| crystal | symmetry | lab value | functional | remark | ΔH_f [eV atom⁻¹] |
|---|---|---|---|---|---|
| TeSe2 | P41212 | - | r²SCAN+D3(BJ) | - | 0.11 |
| LaSb2 | P4/nmm | LaSb2 (Cmce): formation enthalpy = -276 kJ/mol (300 K, direct-reaction isoperibol calorimetry) | PET-OMat-S (machine-learned potential) | - | -0.78 |
| NbFeBC | P4/nmm | - | MACE-MPA-0 (machine-learned potential) | - | -0.26 |
| RbMgP | P4/nmm | - | PBEsol | - | -0.64 |
| C10H7F2NO3S | P-1 | - | r²SCAN+D3(BJ) | - | -0.41 |
| Fe5Co2Pt2Ni | P4mm | - | r2SCAN | doubtful: it includes the strain energy of another functional's geometry | -0.19 |
| NaLa2TlS4 | P2/m | - | PBEsol | - | -1.67 |
| A15 Mo3Si | Pm-3n | formation enthalpy = -116.4 kJ/mol (cubic) | PBEsol | - | -0.37 |
| InGa5AsSb5 | P3m1 | - | PET-MAD-S 1.6 (machine-learned potential) | - | -0.26 |
| BaPt2As | I-42d | - | PBEsol | - | -0.71 |
| C4H9NO3 | P212121 | formation enthalpy = -776.3 kJ/mol | rVV10 | - | -0.57 |
| Ba3La3YO9 | R3 | - | r2SCAN | - | -3.38 |